When unstrained CdSe (zincblende, F-43m) is measured, the band gap is 1.7 eV (300 K). We ran LDA on zinc-blende CdSe (space group F4̄3m) (uniaxial strain ∥ [110]: +1%) and found that its computed band-gap energy is 0.33 eV. Measurements on ZnCr2S4 (Fd-3m) find a density of 4.045 g/cm³ (kalininite, spinel, natural mineral with minor Cu, V and Sb, calculated from X-ray cell) and a = 9.983 Å (cubic spinel, powder, 300 K, X-ray diffraction). We ran PBE on spinel ZnCr2S4 (space group Fd-3m) and found that its mass per unit volume is 3.913 g cm⁻³, its average nearest-neighbor distance ⟨dNN⟩ is 2.370 Å, its cell length a is 10.04 Å and its ⟨dNN⟩ (Zn site, 4-fold coordination) is 2.355 Å. When orthorhombic Gd₃Pd₄As₄ (space group Pmmm) is calculated with PBE+U, the volume is 20.1 Å³/atom. When ScZnInO4 (space group R3m) (+3% shear strain between [0001] and [11-20]) is calculated with PBEsol, the energy difference ΔE with respect to the unstrained lattice is 1.834 meV atom⁻¹ and the shear stress is 1.555 GPa. When orthorhombic ordered GaP₀.₁₂₅As₀.₇₅Sb₀.₁₂₅ (space group Pmm2) (-1% isotropic strain within the (001) plane) is calculated with PET-OMAD-S (machine-learned potential), the energy difference ΔE with respect to the unstrained lattice is 1.411 meV atom⁻¹ and the average in-plane stress (tensile positive) is -1.002 GPa. When monoclinic TaSi₃C₂Ge₂ (space group Pm) (uniaxial strain ∥ [100]: -0.8%) is calculated with PBEsol, the computed band-gap energy is 0.00 eV. When CuFe5Se6 (space group P-3m1) (-3% uniaxial strain along [11-20]) is calculated with PBEsol (remark: doubtful), the volume is 14.8 Å³/atom. When K4Sb2O5 (space group Amm2) (-1.2% uniaxial strain along [001]) is calculated with PET-OMat-S (machine-learned potential), the energy difference ΔE with respect to the unstrained lattice is 0.283 meV atom⁻¹ and the uniaxial stress (+ tensile, − compressive) is -0.358 GPa. When CaMn2O3 (space group Cmmm) (on the lattice of SrMn2O3) is calculated with PBE, the near-Fermi-level density of states (DOS, window half-width ≈ 0.2 eV) is 0.383 states/eV per atom, the near-EF spin polarization is -24.78 % and the maximum spin magnetic moment on a single atom is 3.516 μ_B. Experimentally, unstrained MnSi (cubic B20, P213) has a saturation moment per atom of 0.2 μB (single crystal, SQUID magnetometry). When B20 MnSi (space group P213) (+2.4% uniaxial strain along [110], other dimensions held) is calculated with PBEsol, the total magnetic moment per atom is 0.48 μB/atom. In the lab, Se (P3121) shows a smallest direct gap of 1.95 eV (at an unstated temperature). We ran HSE06 on trigonal Se (space group P3₁21) and found that its computed smallest direct gap is 1.179 eV. We ran PBEsol on rhombohedral ZrSiC₂ (space group R3m) (+2.4% isotropic strain within the (0001) plane) and found that its cell length a is 3.363 Å, its length of lattice vector c is 16.65 Å, its mass per unit volume is 4.380 g cm⁻³, its average nearest-neighbor distance ⟨dNN⟩ is 1.982 Å, its shortest bond length from C to its first coordination sphere is 1.890 Å and its maximum first-shell C–neighbour separation r_max is 2.127 Å.